Within LDA, layered hexagonal (held flat) Al0.67Sc0.33N with O on 6.25% of anion sites and compensating vacancies on 2.08% of cation sites (σ = 0, single SQS configuration, Al31Sc16N45O3) (remark: not checked against measurements) is found to have a lattice parameter a of 3.406 Å and a c lattice parameter of 4.228 Å.

Within LDA, rock salt Al0.67Sc0.33N with Lu on 12.5% of the cation sites (stress-free, one quasi-random Al26Sc16Lu6N48 cell) (remark: not checked against measurements) is found to have a lattice parameter a of 4.272 Å.

Ce-doped o-ZrO2 (Pca2₁) at 6.25% of the cation sites, with the dopants layered in successive adjacent cation planes perpendicular to b (fully relaxed Zr30Ce2O64 supercell) was studied in r²SCAN, where its lattice parameter a equals 5.305 Å, its lattice parameter b equals 5.099 Å and its c lattice parameter equals 5.123 Å.

Within r²SCAN+rVV10, wurtzite AlN alloyed with Mg and Zr at 12.5% and 12.5% of the cation sites, respectively (σ = 0, single SQS configuration, Al36Mg6Zr6N48) (remark: not checked against measurements) is found to have a lattice parameter a of 3.215 Å and a c lattice parameter of 5.002 Å.

Within LDA, rutile-structured TiO2 ((100) film at 0% biaxial strain, space group P42/mnm, the ideal rutile cell's axes) (remark: not checked against measurements) is found to have a lattice parameter a of 4.551 Å, a b of 4.552 Å, a unit cell parameter c of 2.919 Å and a V/Z of 30.24 Å^3.

orthorhombic Cu3SbS4 [Pmn2_1] (axis convention c < b < a) was studied in r²SCAN, where its lattice parameter a equals 7.551 Å, its b equals 6.542 Å and its unit-cell parameter c equals 6.265 Å.

Within GGA-PBEsol, In-doped layered hexagonal GaN (33.3% of cation sites, layers held flat) (in-plane cell vectors of the wurtzite phase's (0001) plane scaled by -1% biaxial strain, one special quasi-random Ga32In16N48 cell) (remark: not checked against measurements) is found to have a lattice parameter a of 3.266 Å and a c lattice parameter of 5.484 Å.

anatase TiO2 with 2 In for Ti and 2 Sb for Ti in 8 formula units (lowest arrangement found, stress-free, space group P2221, the ideal anatase cell's axes a ≤ b) was studied in r²SCAN+rVV10 (remark: not checked against measurements), where its lattice parameter a equals 3.868 Å, its b equals 3.868 Å, its unit cell parameter c equals 10.062 Å, its V/Z equals 37.63 Å^3 and its greatest deviation of any interaxial angle from 90° equals 0.1 degrees.

Within r²SCAN+rVV10, rutile TiO2 with 2 Al_Ti and 1 V_O per 16-f.u. cell (most energetically favorable configuration examined, (101) film with +1% biaxial misfit strain, symmetry P1, ideal rutile parent-cell axes) (remark: not checked against measurements; the rutile cell can't hold a distortion that may lower it; for one orientation of the dopants) is found to have a lattice parameter a of 4.593 Å, a b of 4.614 Å, a unit cell parameter c of 2.934 Å, a V/Z of 31.09 Å^3 and a greatest deviation of any interaxial angle from 90° of 1.1 degrees.

manganese-doped ZrO2 in the polar Pca2_1 phase, Mn on 9.38% of cation sites with compensating V_O on 4.69% of O sites (σ = 0, single SQS configuration, Zr29Mn3O61) was studied in LDA (remark: not checked against measurements; a more distorted form of the stress-free polar phase is lower), where its lattice parameter a equals 5.157 Å, its lattice parameter b equals 5.036 Å and its c lattice parameter equals 5.039 Å.

Within LDA, rock salt Al0.75Sc0.25N with Ca on 2.08% of the cation sites and Hf on 2.08% of the cation sites (stress-free, one quasi-random Al34Sc12HfCaN48 cell) (remark: not checked against measurements) is found to have a lattice parameter a of 4.168 Å.

orthorhombic HfMoGe [Pnma] (lattice parameters b < a < c) was studied in r²SCAN, where its lattice parameter a equals 6.976 Å, its b equals 3.533 Å and its unit-cell parameter c equals 8.313 Å.

zinc blende AlN with Ca on 8.33% of the cation sites and Hf on 8.33% of the cation sites (stress-free, one quasi-random Al40Ca4Hf4N48 cell) was studied in LDA (remark: not checked against measurements), where its lattice parameter a equals 4.451 Å.

polar orthorhombic (Pca21) Hf0.5Zr0.5O2 with Gd on 12.5% of the cation sites and compensating vacancies on 3.12% of the O sites ((111) film at +2% biaxial strain, one quasi-random Hf14Zr14Gd4O62 cell) was studied in r²SCAN (remark: not checked against measurements; the polar phase is strongly distorted), where its lattice parameter a equals 5.311 Å, its lattice parameter b equals 5.147 Å and its c lattice parameter equals 5.174 Å.

polar orthorhombic (Pca21) Hf0.5Zr0.5O2 with Lu on 12.5% of the cation sites and Ta on 12.5% of the cation sites (stress-free, one quasi-random Hf12Zr12Lu4Ta4O64 cell) was studied in r²SCAN (remark: not checked against measurements), where its lattice parameter a equals 5.268 Å, its lattice parameter b equals 5.053 Å and its c lattice parameter equals 5.084 Å.

Pca2₁ ZrO2 with La on 6.25% and Nb on 6.25% of the cation sites ((001) epitaxial film, -2% biaxial strain, alloy modeled by one Zr28La2Nb2O64 SQS) was studied in LDA (remark: not checked against measurements), where its lattice parameter a equals 5.126 Å, its lattice parameter b equals 4.951 Å and its c lattice parameter equals 5.145 Å.

perovskite SrTiO3 with 1 Sc for Ti and 1 Nb for Ti in 8 formula units (lowest arrangement found, stress-free, space group P1, pseudocubic axes a ≤ b ≤ c) was studied in r²SCAN+rVV10 (remark: not checked against measurements; functionals give different space groups), where its lattice parameter a equals 3.931 Å, its b equals 3.931 Å, its unit cell parameter c equals 3.932 Å, its V/Z equals 60.76 Å^3, its avg. ∠M–X–M (X = anion linking MX₆ octahedra) equals 168.7 degrees and its greatest deviation of any interaxial angle from 90° equals 0.2 degrees.

Pca2₁ HfO2 with La on 6.25% and Nb on 6.25% of the cation sites ((001) epitaxial film, -2% biaxial strain, alloy modeled by one Hf28La2Nb2O64 SQS) was studied in r²SCAN (remark: not checked against measurements), where its lattice parameter a equals 5.171 Å, its lattice parameter b equals 4.969 Å and its c lattice parameter equals 5.166 Å.

Within RPBE, orthorhombic ZrIr [Cmcm] is found to have a lattice parameter a of 3.4452 Å, a b of 19.8764 Å and a unit-cell parameter c of 4.3951 Å.

Hf-substituted perovskite CaTiO3 (3 Hf on Ti sites per 8 formula units) (stress-free P1 structure, one SQS configuration, axes of the pseudocubic cell with a ≤ b ≤ c) was studied in r²SCAN+rVV10 (remark: not checked against measurements), where its lattice parameter a equals 3.872 Å, its b equals 3.880 Å, its unit cell parameter c equals 3.882 Å, its V/Z equals 58.30 Å^3, its avg. ∠M–X–M (X = anion linking MX₆ octahedra) equals 150.6 degrees and its greatest deviation of any interaxial angle from 90° equals 1.4 degrees.

Within r²SCAN+rVV10, wurtzite AlN alloyed with Ga and La at 8.33% and 8.33% of the cation sites, respectively (σ = 0, single SQS configuration, Al40Ga4La4N48) (remark: not checked against measurements) is found to have a lattice parameter a of 3.180 Å and a c lattice parameter of 5.102 Å.

rutile TiO2 with 5 Sn for Ti in 8 formula units (one quasi-random cell, stress-free, space group Imm2, the ideal rutile cell's axes a ≤ b) was studied in r²SCAN+rVV10 (remark: not checked against measurements), where its lattice parameter a equals 4.694 Å, its b equals 4.694 Å, its unit cell parameter c equals 3.110 Å, its V/Z equals 34.27 Å^3 and its greatest deviation of any interaxial angle from 90° equals 0.2 degrees.

Within r²SCAN+rVV10, perovskite-type SrTiO3 in which sodium replaces 1 of the strontium atoms and fluorine replaces 1 of the oxygen atoms in 4 formula units (lowest-energy configuration found, zero stress, space group Cm, pseudocubic axes with a ≤ b ≤ c) (remark: not checked against measurements) is found to have a lattice parameter a of 3.854 Å, a b of 3.903 Å, a unit cell parameter c of 3.908 Å, a V/Z of 58.78 Å^3, an avg. ∠M–X–M (X = anion linking MX₆ octahedra) of 167.2 degrees and a greatest deviation of any interaxial angle from 90° of 0.2 degrees.

lutetium-doped wurtzite Al0.67Sc0.33N (2.08% of cation sites) (σ = 0, single SQS configuration, Al31Sc16LuN48) was studied in GGA-PBEsol (remark: not checked against measurements), where its lattice parameter a equals 3.282 Å and its c lattice parameter equals 4.975 Å.

La-doped layered hexagonal GaN (16.7% of cation sites, layers held flat) (in-plane cell vectors of the wurtzite phase's (0001) plane scaled by -3% biaxial strain, one special quasi-random Ga40La8N48 cell) was studied in r²SCAN+rVV10 (remark: not checked against measurements), where its lattice parameter a equals 3.214 Å and its c lattice parameter equals 6.233 Å.

B-doped layered hexagonal Al0.67Sc0.33N (16.7% of cation sites, layers held flat) (in-plane cell vectors of the wurtzite phase's (0001) plane scaled by -3% biaxial strain, one special quasi-random Al24Sc16B8N48 cell) was studied in LDA (remark: not checked against measurements), where its lattice parameter a equals 3.103 Å and its c lattice parameter equals 4.902 Å.

Within r²SCAN, tetragonal Ca2Au2Pb [P4/mbm] is found to have a lattice parameter a of 8.098 Å and a unit-cell parameter c of 3.797 Å. In the lab, it shows a = 8.038, c = 3.825 Å (293 K, diffraction).

wurtzite AlN alloyed with Ca and Hf at 8.33% and 8.33% of the cation sites, respectively ((0001) epitaxial film, -3% biaxial strain, alloy modeled by one Al40Ca4Hf4N48 SQS) was studied in GGA-PBEsol (remark: not checked against measurements), where its lattice parameter a equals 3.114 Å and its c lattice parameter equals 5.167 Å.

Within GGA-PBEsol, perovskite SrTiO3 with 2 Y for Ti and 1 O vacancy in 4 formula units (lowest arrangement found, stress-free, space group Pm, pseudocubic axes a ≤ b ≤ c) (remark: not checked against measurements) is found to have a lattice parameter a of 4.043 Å, a b of 4.047 Å, a unit cell parameter c of 4.218 Å, a V/Z of 69.01 Å^3, an avg. ∠M–X–M (X = anion linking MX₆ octahedra) of 153.1 degrees and a greatest deviation of any interaxial angle from 90° of 0.2 degrees.

Within r²SCAN+rVV10, wurtzite GaN with Zn on 25% of the cation sites and Ti on 25% of the cation sites (stress-free, one quasi-random Ga24Zn12Ti12N48 cell) (remark: not checked against measurements) is found to have a lattice parameter a of 3.224 Å and a c lattice parameter of 5.184 Å.

zinc blende GaN with Si on 18.8% of the cation sites and compensating vacancies on 6.25% of the cation sites (stress-free, one quasi-random Ga36Si9N48 cell) was studied in GGA-PBEsol (remark: not checked against measurements), where its lattice parameter a equals 4.429 Å.

bulk hcp Hf (lattice relaxed to vanishing stress) was studied in r²SCAN+rVV10 (remark: not checked against measurements), where its lattice constant a equals 3.184 Å and its lattice constant c equals 5.018 Å.